Calculated properties

We ran DFT-r2SCAN on beta-brass (CuZn) ((111)-plane biaxial strain: +2%) and found that its atomic volume is 12.8 A^3/atom. In experiments on unstrained CuZn (Pm-3m), the volume is 12.77 Å³/atom (diffraction).
When ZrTaC$_{2}$ (P4/nmm, tetragonal) (superlattice, 2/2 stacking) is calculated with DFT-PBEsol, the atomic volume is 11.8 A^3/atom.
When ScPbSe$_{2}$ (P4/mmm, tetragonal) is calculated with PET-OMAD-S (machine-learned potential), the atomic volume is 24.3 A^3/atom.
When ScF3 (Pm-3m) is calculated with MACE-MPA-0 (machine-learned potential), the atomic volume is 16.9 A^3/atom. Experimentally, it has a volume of 16.15 Å³/atom (300 K, diffraction).
When RhIrAgCu (P3m1, trigonal) is calculated with DFT-r2SCAN, the atomic volume is 14.3 A^3/atom.
We ran EAM (force field) on fcc Cu and found that its atomic volume is 11.8 A^3/atom. Experimentally, it has a volume of 11.79 Å³/atom (293 K, diffraction).
When SnS (P4$_{2}$/mmc, tetragonal) is calculated with PET-OMAD-S (machine-learned potential), the atomic volume is 25.0 A^3/atom. In experiments on SnS (Pnma), the volume is 24.31 Å³/atom (diffraction).
We ran DFT-PBEsol on MgZnSe$_{2}$ (R-3m, rhombohedral) (-3.6% [0001] uniaxial strain) and found that its atomic volume is 18.9 A^3/atom.
We ran PET-OMAD-S (machine-learned potential) on LaScP$_{2}$ (P4/mmm, tetragonal) and found that its atomic volume is 23.0 A^3/atom.
We ran PET-OMat-S (machine-learned potential) on A15 Zr$_{3}$Au and found that its atomic volume is 21.2 A^3/atom. Experimentally, Zr3Au (Pm-3n) has a volume of 20.64 Å³/atom (diffraction).
We ran TPSS on MgBe$_{2}$N$_{2}$ (P-3m1, trigonal) and found that its atomic volume is 7.7 A^3/atom. Experimentally, it has a volume of 7.70 Å³/atom (diffraction).
We ran BLYP on CdMgSSe (P3m1, trigonal) and found that its atomic volume is 27.9 A^3/atom.